Computed values

rigid-ion Morse (force field) gives the (110) face of rutile germanium dioxide [P4₂/mnm] (9.5 Å thin film) a surface formation energy of 1.97 J m⁻².

PW91 predicts that tetragonal PtNiSi [I4̄m2] has a calculated energy band gap of 0.00 eV. Experimentally, PtNiSi (P-62m) has a band gap of 0 eV (metallic, no gap).

revTPSS predicts that a neutral Sn antisite on the Ge site (SnGe) (site 2 of 4) in triclinic SnSiGe₂ [P1] (32-atom host supercell, chemical potentials taken from the elemental phases) (remark: doubtful: it includes the strain energy of another functional's geometry) has a formation enthalpy of 0.21 eV.

PBEsol gives Mo replacing Ta (Mo(Ta)) (site 3 of 3) in orthorhombic Ta₃VO₁₀ [Amm2] (sublattice concentration 1/9) a substitutional energy of 2.57 eV.

HSEsol gives a freestanding sheet of rhombohedral GST124 [R3m] (1 monolayer) (remark: doubtful) an EA of 4.23 eV.

MACE-MPA-0 (machine-learned potential) gives the (010) face of monoclinic LiCoF₄ [P2₁/c] (4.8 Å thin film) (remark: not the ground state) a surface formation energy of 0.30 J m⁻².

LDA predicts that the (101̄0) face of NiAs-type chromium antimonide (3.5 Å thin film) (remark: doubtful: it includes the strain energy of another functional's geometry) has a surface formation energy of 1.26 J m⁻².

PBEsol gives tetragonal CSi₃ [P4̄m2] a lattice constant a of 3.410 Å and a unit-cell edge length c of 5.011 Å.

PBE+D4 gives a freestanding sheet of 4H-gallium selenide (3 ML) a calculated energy band gap of 1.21 eV. Measurements on GaSe (P63mc) find a band gap of 3.0 eV (film, 2 layers, 77 K, scanning tunnelling spectroscopy).

PBEsol gives the neutral Si vacancy (VSi) (next to 2 Ni, 4 Pt and 4 Si) in monoclinic PtNiSi₂ [Pm] (supercell of 24 atoms) a density of electronic states g(E) within roughly 0.4 eV on either side of the Fermi level of 0.218 states/eV per atom.

WC predicts that Ag replacing Cu (AgCu) in tetragonal cupric oxide [P4₂/mmc] (with 25% silver) (remark: doubtful: the average over energy may be far from the value at the Fermi level itself, and can even change the other way) has a density of electronic states g(E) within roughly 0.4 eV on either side of the Fermi level of 0.543 states/eV per atom.

HSE06@PBE predicts that a (111) film of Rb2S (about 9 Å thick, with Na for the outermost Rb) has an IP of 4.87 eV.